First-principles data

formula; space group; functional; cell volume per atom [Å3/atom]; observed
AlOs3U2; R-3m; r2SCAN; 17.3; -
CuAu2AsSe4; I-4; r2SCAN+rVV10; 23.7; -
Al9Nb3Ti4; P4/mmm; r2SCAN; 16.2; -
CdRh2Lu3; P4/mmm; r2SCAN+rVV10; 20.1; -
AlAg8As7Se16; P-1; r2SCANh; 22.3; -
Cr5AgS8; P21/m; r2SCAN; 18.2; -
La17CrSn6O36; P1; r2SCAN; 17.2; -
Y27CN26; Fm-3m; r2SCANh; 14.7; -
La16Ga15SbO48; R-3; HSE06; 12.0; -
W3Re; Pm-3n; r2SCAN; 15.8; -
W8CoLu7O32; C2; r2SCAN+U; 11.8; -
BiHoSr2O6; P21/c; PBEsol; 14.6; -
NaSnHPO4F; P21/c; r2SCAN+rVV10; 12.7; NaSnHPO4F (Pnma): volume = 13.12 Å³/atom (diffraction)
BeCoSi2P4; I-4; r2SCAN; 17.4; -
Ba8Sr23NiO32; Pmmm; r2SCAN; 18.1; -
BiCu; Pmma; r2SCAN+rVV10; 21.7; -
AlGa2N3; Imm2; r2SCAN; 11.1; -
alpha-Sr2CrO4; I4/mmm; r2SCAN; 12.8; Sr2CrO4 (Pna21): volume = 14.80 Å³/atom (diffraction)
AlGa14NiO24; P1; HSEsol; 10.1; -
Mn2Co3Al; Cmmm; r2SCAN; 11.4; -
ScPb2SbO6; Imm2; HSE06; 13.5; -
Cu3Zr4; I4/mmm; r2SCAN; 18.2; -
WHf16Zn15O48; P1; r2SCAN; 11.8; -
Ir2NiO6; P321; r2SCAN; 9.9; -